DFT results

Calculations on HfTiMoNi(110) surface (space group P4mm, no. 99) (11.2 Å thick layer) with DFT (PBEsol) yield a calculated band gap of 0.00 eV.

Calculations on the (001) surface of Pt5Pd4 (space group Immm) (17.5 Å film) with MS-PBEl yield a calculated band gap of 0.00 eV.

Calculations on the (110) surface of Pb2SSe (space group I41/amd) (8.5 Å film) with DFT (PBEsol) yield a calculated band gap of 1.13 eV. In experiments on bulk PbS0.5Se0.5 (alloy, Fm-3m), the band gap is 0.33 eV (300 K).

With DFT (PBEsol), we obtain for the (110) surface of MgHgTe2 (space group I-42d) (9.1 Å film) a calculated band gap of 1.48 eV.

Calculations on MgRu2Al3 (space group P4/mmm) with SG4 yield a calculated band gap of 0.00 eV.

Calculations on CsRbH2Cl4 (space group I422, no. 97) with rSCAN yield a calculated band gap of 5.97 eV.

Calculations on the (100) surface of CaIr2In7 (space group I4/mmm) (6.8 Å film) with HSE06 hybrid DFT yield a calculated band gap of 0.00 eV.

With SCAN+rVV10, we obtain for RaAg2SnS4(010) surface (space group I222, no. 23) (10.8 Å thick layer) a calculated band gap of 1.62 eV.

With HSE06 hybrid DFT, we obtain for NaBeP (space group P4/nmm, no. 129) a calculated band gap of 2.22 eV.

Calculations on Rh2Cu5(001) surface (space group C2/c, no. 15) (10.0 Å thick layer) with DFT (PBEsol) yield a calculated band gap of 0.00 eV.

With HSE12, we obtain for PdAuIn2 (space group P4/mmm, no. 123) a calculated band gap of 0.00 eV.

Calculations on Hg2Zn2S3Se (space group Cm) with DFT (PBEsol) yield a calculated band gap of 0.35 eV.

With DFT (PBEsol), we obtain for Ag2Au7Cu (space group Pm, no. 6) a calculated band gap of 0.00 eV.

Calculations on TiIr2(010) surface (space group Cmmm, no. 65) (5.9 Å thick layer) with r2SCAN meta-GGA yield a calculated band gap of 0.00 eV.

With HSE12, we obtain for Pb2Sn4S3Se3(10-10) surface (space group P-3m1, no. 164) (10.8 Å thick layer) a calculated band gap of 0.89 eV.

Calculations on a (100)-oriented slab of BaRhPdSb2 (~9 Å thick, indexed on the ordered crystal's axes, outermost Rh replaced by Ir) with mBEEF yield a calculated band gap of 0.00 eV.

With HSE03, we obtain for Ba3Mg2In7 (space group R-3m) a calculated band gap of 0.00 eV.

With r2SCAN meta-GGA, we obtain for InGa2Sb3(110) surface (space group Cmc21, no. 36) (8.6 Å thick layer) a calculated band gap of 1.19 eV.

With HSEsol, we obtain for BaSrCrO4 (space group P21/m, no. 11) a calculated band gap of 3.21 eV.

Calculations on a nanosheet of HfSn3S4Se4 (space group Cm, no. 8) (2 monolayers) with HSE06+D3 yield a calculated band gap of 1.20 eV.

Calculations on TlHfS2Cl (space group P21/m, no. 11) with HSE06 hybrid DFT yield a calculated band gap of 2.25 eV.

Calculations on H4AlInCl10 (space group P1, no. 1) with M06-SX yield a calculated band gap of 5.33 eV.

Calculations on Sr4Bi2O (space group I4mm) with DFT (PBEsol) yield a calculated band gap of 0.82 eV.

With HSE06 hybrid DFT, we obtain for quaternary Heusler MnRhCoSn a calculated band gap of 0.00 eV.